Calculations on WMo3S4Te4 in Pm (+3% biaxial strain in the (001) plane) with GGA-PBE yield a calculated lowest direct bandgap of 0.908 eV.

Calculations on Sc4GaAlAs6 in P3m1 (on the lattice of In4GaAlAs6) with HSE03 yield a calculated lowest direct bandgap of 1.476 eV.

With LDA, we obtain for ordered W0.5Mo0.5SSe in No. 6 (under biaxial strain of +3% in the (001) plane) a calculated lowest direct bandgap of 0.889 eV. As measured, W0.5Mo0.5SSe (alloy, P63/mmc) has an optical gap of 1.74 eV (nanostructure, UV-Vis absorbance).

With GW (G0W0@PBE), we obtain for cubic barium stannate a calculated lowest direct bandgap of 2.511 eV. In experiments on BaSnO3 (Pm-3m), the smallest direct gap is 3.5 eV (single crystal, onset of direct absorption, approximate, ellipsometry).

Calculations on O5 Sb1 Ta1 in No. 12 with mBJ yield a calculated lowest direct bandgap of 2.986 eV.

With HSE06@PBE, we obtain for Hg3 Mg3 S1 Se5 in No. 8 (under biaxial strain of +1% in the (001) plane) a calculated lowest direct bandgap of 1.080 eV.

Calculations on ordered AlSe0.75S0.25 in No. 156 with GW (G0W0@PBE) yield a calculated lowest direct bandgap of 3.345 eV.

Calculations on Li2SrGeS4 in I-42m (-1.6% biaxial strain in the (001) plane) with LDA yield a calculated lowest direct bandgap of 1.861 eV. Experimentally, unstrained Li2SrGeS4 (tetragonal, I-42m) has a band gap of 3.75 eV.

Calculations on ordered ZnGe0.5Si0.5N2 in No. 4 (ε_biax = +1% in the (001) plane, all other strains zero) with GGA-PBE yield a calculated lowest direct bandgap of 2.410 eV.

With LAK, we obtain for ScTaO4 in Cmc21 (at 15 GPa) a calculated lowest direct bandgap of 4.563 eV.

Calculations on In1 O3 Sc1 in No. 194 with GW (G0W0@PBEsol) yield a calculated lowest direct bandgap of 3.357 eV.

With HSEsol, we obtain for Li2O (lithium oxide) in No. 224 a calculated lowest direct bandgap of 4.636 eV.

With HSEsol, we obtain for TiGeO4 in Cmmm (-0.5% biaxial strain in the (010) plane) a calculated lowest direct bandgap of 2.817 eV.

Calculations on rock salt barium selenide (under biaxial strain of +1.6% in the (001) plane) with HSE yield a calculated lowest direct bandgap of 3.226 eV. In experiments on unstrained BaSe (NaCl structure, Fm-3m), the smallest direct gap is 3.66 eV (2 K, at X).

With GGA-PBEsol, we obtain for HfWO5 in Pm (-3% biaxial strain in the (100) plane) a calculated lowest direct bandgap of 1.757 eV.

Calculations on Ba1 O2 S1 Ti1 in No. 6 (uniaxial strain ε = -1.6% along [010]) with HSE yield a calculated lowest direct bandgap of 2.793 eV.